Calculated properties

ZrPdSn (space group F-43m), -0.75% biaxial strain in the (111) plane by MACE-MPA-0 (machine-learned potential) → average volume per atom 22 A^3/atom [experiment: unstrained ZrPdSn (F-43m): volume = 21.05 Å³/atom (diffraction)]
Pb2CGe (space group Cm) by DFT-PBEsol → average volume per atom 24 A^3/atom
GeSi3 (space group P3m1) by DFT (r2SCAN) → average volume per atom 21 A^3/atom
PtPdSi$_{2}$ (space group P2$_{1}$/m, No. 11), -2% isotropic strain within the (010) plane by DFT-PBEsol → average volume per atom 14 A^3/atom
SnSi2 (space group I4/mmm), -1.5% biaxial strain in the (110) plane by GFN1-xTB (tight binding) → average volume per atom 16 A^3/atom
CdF$_{2}$ (space group P4$_{2}$/mnm, No. 136), +1.2% isotropic strain within the (001) plane by DFT-PBEsol → average volume per atom 16 A^3/atom [experiment: unstrained CdF2 (Fm-3m): volume = 13.03 Å³/atom (diffraction)]
Bi$_{2}$Pb$_{2}$O$_{7}$ (space group Fd-3m, No. 227) by DFT-PBE → average volume per atom 16 A^3/atom
LiPbSi (space group P6$_{3}$/mmc, No. 194) by MACE-MPA-0 (machine-learned potential) → average volume per atom 22 A^3/atom